First-principles data

When SSc$_3$Se (P2/m) is calculated with vdW-DF3-opt2, the average DOS within approximately ±0.2 eV of the Fermi level is 0.881 states/eV per atom. We ran r2SCAN meta-GGA on N$_4$Nb$_3$O$_4$Ta (Cm) (remark: doubtful) and found that its reciprocal of the direction-averaged inverse hole effective mass is 1.873 m0. When AgAuIn$_2$Te$_4$ (Fmm2) is calculated with PET-MAD-S 1.6+D3(BJ) (machine-learned potential), the average volume per atom is 33 Å^3/atom. We ran r2SCAN meta-GGA on F$_6$Tl$_2$Zr (P$\bar{3}$m1) (+3% biaxial strain in the (0001) plane, other dimensions held) and found that its energy difference ΔE with respect to the unstrained lattice is 6.140 meV/atom and its mean in-plane normal stress in the tension-positive convention is 1.709 GPa. Experimentally, unstrained NaCoO2 (R-3m) has a thermal conductivity of 37 W/(m K) (in the basal plane, 300 K). When alpha-sodium cobalt oxide (+1% biaxial strain in the (0001) plane) is calculated with DFT (PBEsol), the lowest zone-center optical phonon frequency (negative if imaginary) is 195.4 cm-1, the average κ$_L$ at 300 K is 33.41 W/(m K), the lattice thermal conductivity perpendicular to the c axis at 300 K is 43.96 W/(m K), the c-axis lattice thermal conductivity at 300 K is 12.30 W/(m K) and the κ$_l$,avg (300 K, no isotope scattering) is 33.43 W/(m K). We ran r2SCAN+SOC on Co$_2$VZn (Fm$\bar{3}$m) and found that its average DOS within approximately ±0.2 eV of the Fermi level is 0.520 states/eV per atom, its maximum site-projected spin moment is 0.880 μB and its maximum absolute site-resolved orbital moment m$_{orb}$ is 0.020 μB. We ran DFT (PBEsol) on PdV$_2$ (P4/nmm) and found that its electrical resistivity at 300 K is 23 micro-ohm cm. We ran r2SCAN meta-GGA on MoReS$_8$Sn$_2$ (P3m1) (remark: doubtful: it includes the strain energy of another functional's geometry) and found that its formation energy from the elements is -0.3 eV per atom.